First-principles data

[PBEsol+DMFT] CoCuAl3 (R3m), (11-20) surface, 4.1 Å film: calculated band gap = 0.00 eV
[DFT-PBEsol] ordered Sn0.125Ge0.8125Si0.0625 (Cm), neutral Ge_i, 32-atom host supercell (remark: doubtful: it relaxed to a cell whose proportions differ from the given one's by over 8%): near-Fermi-level density of states (DOS, window half-width ≈ 0.4 eV) = 0.157 states/eV per atom
[SOGGA] Al3Ga3N7Sc (Cm), Ge_Al (site 2 of 3), substituted fraction x = 1/9 (remark: doubtful: it includes the strain energy of another functional's geometry): ΔE_sub = 3.38 eV
[DFT-PBEsol] Sc2Se3 (Fddd): calculated band gap = 0.40 eV [measured: band gap 2.13 eV]
[DFT (LDA)] Co4CuTa (F-43m), Au_Cu, substituted fraction x = 1/4: near-Fermi-level density of states (DOS, window half-width ≈ 0.4 eV) = 1.381 states/eV per atom, spin polarization around the Fermi energy = -40.61 %, net spin magnetic moment per cell = 10.07 μ_B, largest local magnetic moment (spin contribution) = 0.703 μ_B
[N12] CaZnSi2N4 (I-4): volume = 11.0 Å3/atom
[r2SCAN-L] Cu4NbRh (F-43m), substitutional vanadium impurity at the Nb site, substituted fraction x = 1/4: ΔE_sub = 0.99 eV
[DFT (LDA)] GeNi6Zn2 (P-62m), neutral O_i, 27-atom host supercell: near-Fermi-level density of states (DOS, window half-width ≈ 0.4 eV) = 0.850 states/eV per atom
[mBEEF] ordered Sn0.5Si0.1Ge0.4 (Cm) (remark: doubtful: it includes the strain energy of another functional's geometry): enthalpy of mixing ΔH_mix from the Cm end members SnGe and SnSi = 4.658 meV/atom
[DFT-HSE06] In7Ir3 (Im-3m), Cu_Ir, substituted fraction x = 1/12: calculated highest occupied to lowest unoccupied eigenvalue gap = 0.000 eV
[DFT-r2SCAN] TiNbSi4 (C2/m), (100) surface, 13.6 Å film: near-Fermi-level density of states (DOS, window half-width ≈ 0.2 eV) = 0.546 states/eV per atom
[DFT-r2SCAN] AgAu4Ga3Sr2 (C222), Zn_Ga (4-fold site), substituted fraction x = 1/9: ΔE_sub = 0.21 eV
[vdW-DF3-opt2] C3Hf2Mo2 (C2/m), (110)-oriented surface, film 9.0 angstroms in thickness: near-Fermi-level density of states (DOS, window half-width ≈ 0.2 eV) = 0.500 states/eV per atom
[DFT-r2SCAN] Ga2HfZn (P4/mmm): near-Fermi-level density of states (DOS, window half-width ≈ 0.4 eV) = 0.246 states/eV per atom
[DFT-PBEsol] CrPPdPt4 (P4/mmm), Ga_Pt, substituted fraction x = 1/16: ΔE_sub = 0.29 eV
[MS0] Al3Rh (P63/mmc), (11-20)-oriented surface, film 8.5 angstroms in thickness: near-Fermi-level density of states (DOS, window half-width ≈ 0.2 eV) = 0.327 states/eV per atom
[MACE-MPA-0+D3(BJ) (machine-learned potential)] ordered Hf0.6Zr0.4S0.4Se1.6 (Cm), freestanding sheet, layer number N = 1: E_form = -1.32 eV atom⁻¹
[DFT-PBEsol] LiMnIrO6 (P312), (11-20) surface, 5.0 Å film (remark: doubtful): E_vac − E_VBM = 6.52 eV
[DFT-PBEsol] ordered LaZnAl0.5In0.5 (Cm): volume = 23.3 Å3/atom
[DFT-PBEsol] Mg2Mo3O8 (P63mc), V substituting for Mo, 1 in 6 (remark: doubtful: the cells may differ in a second way, such as a distortion that only some of them made, so their differences needn't come from the stated change): near-Fermi-level density of states (DOS, window half-width ≈ 0.4 eV) = 0.231 states/eV per atom
[DFT-PBEsol] Ca2Au3Sn2 (C2/m), neutral Ca-on-Sn antisite (13-fold site), 42-atom cell, from the pure elements: formation enthalpy = -0.28 eV
[DFT-r2SCAN] KTe2Tl (I4/mcm), I_Te, substituted fraction x = 1/16 (remark: doubtful): ΔE_sub = -0.73 eV
[GW (G₀W₀@r2SCAN)] Ga2TeSe (P63mc), sheet, 2 layers: calculated min. direct gap = 2.224 eV [measured: GaTe0.5Se0.5 (alloy, monoclinic, C2/m): band gap 1.8 eV (nanostructure, photoluminescence)]
[DFT-HSE06] CaNO2Ta (I4/mcm), W_Ta, substituted fraction x = 1/8: calculated highest occupied to lowest unoccupied eigenvalue gap = 0.000 eV
[OFR2] AuNbS3 (Cmcm), neutral S_i, 30-atom supercell, referenced to the pure elements (remark: doubtful: it includes the strain energy of another functional's geometry): formation enthalpy = 1.83 eV
[DFT-r2SCAN] F6GaLiRb2 (R-3m): calculated maximum gap around the Fermi energy = 7.474 eV, calculated highest occupied to lowest unoccupied eigenvalue gap = 7.474 eV
[r2SCAN+SOC] Br5Ca4P (C2/m) (remark: doubtful: it includes the strain energy of another functional's geometry): E_form = -2.22 eV atom⁻¹
[SevenNet-l3i5 (machine-learned potential)] CeCuOS (P4/nmm), neutral V_O, 32-atom supercell, referenced to the pure elements: formation enthalpy = 6.12 eV
[DFT-HSE06] ordered Mg2Si0.25Ge0.75 (Pm-3m), P_Ge, substituted fraction x = 1/6: calculated maximum gap around the Fermi energy = 0.289 eV, calculated highest occupied to lowest unoccupied eigenvalue gap = 0.000 eV
[DFT-r2SCAN] AlCa2O4 (I4/mmm), neutral V_Al, 35-atom host supercell: near-Fermi-level density of states (DOS, window half-width ≈ 0.4 eV) = 0.657 states/eV per atom
[MACE-MPA-0 (machine-learned potential)] barium vanadium trisulfide (C2221), (110)-oriented surface, film 5.7 angstroms in thickness: specific surface energy = 0.29 J m-2
[r2SCAN+D3(BJ)] Mg3Se4Sn (I-42m), (100)-oriented surface, film 6.1 angstroms in thickness: electron affinity χ = 4.14 eV